{"compound": "C₆H₁₆Cl₂GeP₂", "space_group": "C2/c", "method": "r²SCAN+rVV10", "C46 [GPa]": -1.6}
{"compound": "CdIrF6", "space_group": "R-3", "method": "r2SCAN", "electron density-of-states effective mass [m0]": 13, "300 K effective density of conduction-band states NC [per cm³]": 1.2e+21, "gap to the next-higher conduction band in the same spin channel [eV]": 2.38, "energy separation to the opposite-spin conduction band minimum [eV]": 2.18, "hole effective mass [m0]": 9.6, "valence-band density-of-states effective mass [m0]": 16}
{"compound": "Cs₃Ca₂I₂Br₅", "space_group": "I4/mmm", "method": "r²SCAN+rVV10", "B/G": 2.32, "vl [km s⁻¹]": 2.75, "transverse wave speed cT [km s⁻¹]": 1.44, "vm [km s⁻¹]": 1.61, "θ_Debye [K]": 140, "glass limit of κ_lat [W/(m·K)]": 0.27}
{"compound": "PrSi2P6", "space_group": "Cmc21", "method": "r2SCAN", "nearest-neighbour bond length d(Si–P) [angstrom]": 2.18, "nearest-neighbour P–P distance [angstrom]": 2.19, "nearest-neighbour bond length d(Pr–P) [angstrom]": 2.92}
{"compound": "Y₃MgC₃", "space_group": "Pmma", "method": "r²SCAN+rVV10", "absorptive part of the interband relative permittivity at 0.5 eV": 40, "absorptive part of the interband relative permittivity at 0.75 eV": 27, "absorptive part of the interband relative permittivity at 1 eV": 21, "absorptive part of the interband relative permittivity at 1.25 eV": 15, "absorptive part of the interband relative permittivity at 1.5 eV": 11, "absorptive part of the interband relative permittivity at 2 eV": 7.3}
{"compound": "Ba3Ti2O7", "space_group": "Fmm2", "method": "r2SCAN", "principal EFG component Vzz at the Ti site [×10²¹ V/m²]": -2.78, "EFG asymmetry parameter η at the Ti site": 0.34, "Ti quadrupolar coupling constant CQ (absolute value) [MHz]": 16.6, "highest zero-field quadrupole resonance frequency of the Ti nuclei [MHz]": 3.52}
{"compound": "Sr₂NiZn₆", "space_group": "P-3m1", "method": "r2SCAN", "Ni quadrupolar coupling constant CQ (absolute value) [MHz]": 3.28, "highest zero-field quadrupole resonance frequency of the Ni nuclei [MHz]": 1.64, "principal EFG component Vzz at the Zn site [×10²¹ V/m²]": -3.50, "EFG asymmetry parameter η at the Zn site": 0.25, "Zn quadrupolar coupling constant CQ (absolute value) [MHz]": 10.3, "highest zero-field quadrupole resonance frequency of the Zn nuclei [MHz]": 3.06}
{"compound": "Pu2Pt", "space_group": "Pnma", "method": "r2SCAN", "orbital-resolved DOS at EF for Pu 6d (eV⁻¹ per Pu atom)": 0.48, "orbital-resolved DOS at EF for Pu 5f (eV⁻¹ per Pu atom)": 1.54, "orbital-resolved DOS at EF for Pt 5d (eV⁻¹ per Pt atom)": 0.15}
{"compound": "rhombohedral InSe", "method": "r²SCAN+rVV10", "modulus of rigidity [GPa]": 15.4, "E-modulus [GPa]": 39.0, "Poisson coefficient": 0.27, "volumetric mass density [g cm⁻³]": 5.47, "bulk modulus [GPa]": 25.5, "universal elastic anisotropy (AU)": 1.5, "lab value": "density = 5.59 g/cm³ (rhombohedral), bulk modulus = 24 GPa (3-layer polytype, single crystal, single-crystal X-ray diffraction under pressure)"}
{"compound": "WF6", "space_group": "Pnma", "method": "r²SCAN+rVV10", "me* along b [m0]": 16, "electron effective mass along c [m0]": 20, "effective mass of electrons along the crystallographic a axis [m0]": 24}
{"compound": "V₄CoRu₅", "space_group": "P4/mmm", "method": "r2SCAN", "R(450 nm) [%]": 64, "R(550 nm) [%]": 62, "R(633 nm) [%]": 60, "R(650 nm) [%]": 60}
{"compound": "orthorhombic Ag₈GeS₆", "method": "r²SCAN + spin-orbit coupling", "valence-band spin splitting [meV]": 0.00, "α (VB spin splitting) [eV Å]": 0.06, "conduction-band spin splitting [meV]": 0.00}
{"compound": "Rb₂PbCl₄F₂", "space_group": "C2/m", "method": "r²SCAN+rVV10", "cell volume per atom [Å3/atom]": 25.1}
{"compound": "BaMg₅In₇", "space_group": "Imm2", "method": "r2SCAN", "hyperbolic bandwidth [eV]": 0.00, "absorptive part ε2 of the interband dielectric function averaged from 800 to 2500 nm": 68}
{"compound": "(NH4)4HgBr6", "space_group": "P4/mnc", "method": "r²SCAN+rVV10", "ab-plane hole mass [m0]": 6.9, "hole eff. mass (c direction) [m0]": 1.5}
{"compound": "Ti12CoIn3", "space_group": "P4/mmm", "method": "r2SCAN", "number of 3d electrons per titanium atom in filled states": 2.9, "centre of gravity of the occupied Ti 3d states with respect to the Fermi energy [eV]": -1.51, "number of 3d electrons per cobalt atom in filled states": 7.7, "centre of gravity of the occupied Co 3d states with respect to the Fermi energy [eV]": -2.59, "number of 5s electrons per indium atom in filled states": 1.2, "centre of gravity of the occupied In 5s states with respect to the Fermi energy [eV]": -6.37}